DFT results

Hf5MnRu4 (P4/mmm)
functional: r2SCAN
volume: 16.6 Å³ per atom

BaCa4Mg (Pmma)
functional: r2SCAN
volume: 44.1 Å³ per atom

triclinic Bi2FeGaO6 (P1, #1)
functional: r2SCAN+U
volume: 13.4 Å³ per atom

rhombohedral Hf3CrCo8 (R3m, #160)
functional: r2SCAN
volume: 13.3 Å³ per atom

triclinic CuAlCOCl4 (P-1, #2)
functional: r2SCAN+rVV10
volume: 22.6 Å³ per atom
observed: volume = 24.41 Å³/atom (298 K, diffraction)

trigonal ordered Ba0.5Ca0.5MgSi (P-3m1, #164)
functional: r2SCAN
volume: 26.1 Å³ per atom

Ca2Ir4Ga3Al (P-4m2)
functional: r2SCAN
volume: 18.1 Å³ per atom

Tl4TeSe2 (Cmcm)
functional: r2SCAN+rVV10
volume: 32.5 Å³ per atom

hexagonal SrLa2Cu6 (P6/mmm, #191)
functional: r2SCAN
volume: 21.1 Å³ per atom

tetragonal Ca2Pd3PtGa4 (P-4m2, #115)
functional: r2SCAN
volume: 18.6 Å³ per atom

orthorhombic Rb2SrPbSb2 (Ibam, #72)
functional: r2SCAN+rVV10
volume: 42.3 Å³ per atom

triclinic C15H15MnN4O5 (P-1, #2)
functional: r2SCAN+rVV10
volume: 9.7 Å³ per atom

cubic Mo5Re24 (I-43m, #217)
functional: r2SCAN
volume: 15.2 Å³ per atom

orthorhombic MnGeO (Pmn2_1, #31)
functional: r2SCAN
volume: 13.8 Å³ per atom

hexagonal Y6RhSb2 (P-62m, #189)
functional: r2SCAN+rVV10
volume: 27.1 Å³ per atom

orthorhombic CsTl2PbBr5 (Immm, #71)
functional: r2SCAN+rVV10
volume: 40.1 Å³ per atom

ScPd6Tl (P4/mmm)
functional: r2SCAN
volume: 16.1 Å³ per atom

monoclinic RbAcTiSe4 (P2_1/m, #11)
functional: r2SCAN+rVV10
volume: 31.9 Å³ per atom

Ni6AlGe (P4/mmm)
functional: r2SCAN
volume: 11.0 Å³ per atom

orthorhombic Pd2Se3 (Cmcm, #63)
functional: r2SCAN+rVV10
volume: 22.7 Å³ per atom

rhombohedral Pb2LaSbO6 (R-3, #148)
functional: r2SCAN
volume: 15.6 Å³ per atom

MgCoGa4 (Pmma)
functional: r2SCAN
volume: 15.8 Å³ per atom

rhombohedral Mg2SbN (R-3m, #166)
functional: r2SCAN
volume: 16.7 Å³ per atom

orthorhombic MgIn2S4 (Pnma, #62)
functional: r2SCAN
volume: 22.5 Å³ per atom
observed: MgIn2S4 (Fd-3m): volume = 21.80 Å³/atom (diffraction)

monoclinic RbLiPuBr5 (C2/c, #15)
functional: r2SCAN+rVV10
volume: 35.0 Å³ per atom

hexagonal Hf3Cu2In3 (P-62m, #189)
functional: r2SCAN
volume: 19.1 Å³ per atom

hexagonal PdIn6Sb2 (P-62m, #189)
functional: r2SCAN+rVV10
volume: 25.0 Å³ per atom

monoclinic KInP (C2/m, #12)
functional: r2SCAN+rVV10
volume: 28.6 Å³ per atom

MgInGe (P-62m)
functional: r2SCAN
volume: 21.6 Å³ per atom

YNiSn4 (Cmmm)
functional: r2SCAN
volume: 23.2 Å³ per atom

orthorhombic KAgCl2 (Cmcm, #63)
functional: r2SCAN+rVV10
volume: 26.7 Å³ per atom

rhombohedral Ca3Y (R-3m, #166)
functional: r2SCAN
volume: 40.3 Å³ per atom